First-principles data

compound & symmetry & system & experimental value & method & remark & calculated electronic band gap [eV] \\
\hline
AlTaO$_4$ & C2/m, No. 12 & -2% biaxial strain in the (001) plane & - & PBEsol & - & 4.07 \\
WMoS$_2$Se$_2$ & Pm, No. 6 & +1.5% uniaxial strain along [100] & WMoS2Se2 (alloy, P63/mmc): optical gap = 1.74 eV (nanostructure, UV-Vis absorbance) & PBE0 & - & 1.98 \\
high-temperature clinoenstatite (MgSiO3) & C2/c & - & MgSiO3 (enstatite, Pbca): band gap = 8.8 eV (300 K, normal-incidence specular reflectance) & HSE06@PBE & - & 6.41 \\
Ta$_2$Pt$_2$SSe$_7$ & Pm, No. 6 & - & - & PBE+D3(BJ) & - & 0.00 \\
rhombohedral lithium aluminum selenide & R-3m & - & LiAlSe2 (Pna21): band gap = 3.6 eV (powder, optical band gap) & LDA & - & 1.42 \\
delta-Al$_3$Ni$_2$ & - & +1.6% uniaxial strain along [0001] & - & PBE & - & 0.00 \\
CdSe & P3$_2$21, No. 154 & - & CdSe (hexagonal, P63mc): band gap = 1.75 eV (293 K) & PBE+D3(BJ) & - & 0.48 \\
Hf$_2$ZrTiO$_8$ & C222, No. 21 & +1.6% uniaxial strain along [001] & - & HSE06 & - & 4.51 \\
GeSb$_2$Te$_4$ & - & nanosheet & - & HSE06@PBE & doubtful: differences from other cells or methods may come from unequal k-meshes, smearings or other settings & 0.67 \\
As$_3$SbSe$_3$Te$_3$ & Pm, No. 6 & - & - & r²SCAN+rVV10 & - & 0.19 \\
MgCdZn2O4 & Pm & -1% uniaxial strain along [001] & - & LDA & - & 0.73 \\
In$_2$GaAlAs$_4$ & P$\bar{4}$2m, No. 111 & - & - & PW91 & doubtful: the gap is so narrow that the bands may be crossed or inverted & 0.03 \\
Ta$_2$PdS$_6$ & C2/m, No. 12 & - & Ta2PdS6 (C2/m): band gap = 0.82 eV (nanostructure, 3 layers) & PBE & - & 0.00 \\
MnCu3 & P4/mmm & - & - & WC & not the ground state & 0.00 \\
BNbC$_2$ & P6$_3$mc, No. 186 & on the lattice of BVC2 & - & RPBE & - & 0.00 \\
Ag$_3$P & P6$_3$/mmc, No. 194 & - & - & PBEsol & - & 0.00 \\